* AlNb4Mo5 (P4/mmm): PBEsol atomic volume 16.1 Å^3/atom
* La6Bi3PSe2 (C2/m): HSE06 atomic volume 32.0 Å^3/atom
* TiAg (Imma): PET-OMat-S (machine-learned potential) atomic volume 17.4 Å^3/atom [lab value: TiAg (P4/mmm): volume = 17.17 Å³/atom (diffraction)]
* In4BNP4 (R3m): PBEsol atomic volume 20.4 Å^3/atom
* Sr2Ca2AsBiO (I4mm), ε_biax = -1.5% in the (110) plane: PBEsol atomic volume 25.5 Å^3/atom
* Ca2Cu (Pnma): PET-OMat-S (machine-learned potential) atomic volume 28.8 Å^3/atom
* rorisite (CaFCl), ε_biax = -1.2% in the (001) plane: HSE06 atomic volume 17.4 Å^3/atom [lab value: unstrained CaFCl (P4/nmm): volume = 17.23 Å³/atom (diffraction)]
* Ce2Ag2O2TeS (Imma): r²SCAN atomic volume 20.1 Å^3/atom
* cubic perovskite KCdF3: HSE06 atomic volume 17.4 Å^3/atom [lab value: KCdF3 (Pnma): volume = 16.13 Å³/atom (diffraction)]
* Sr9Cd4Bi9 (Pbam), ε_biax = +1% in the (010) plane: r²SCAN atomic volume 35.6 Å^3/atom
* NbCr2InB4 (Pmmm): N12 atomic volume 10.2 Å^3/atom
* TiCoNiZn (F-43m): PET-OMat-S (machine-learned potential) atomic volume 12.5 Å^3/atom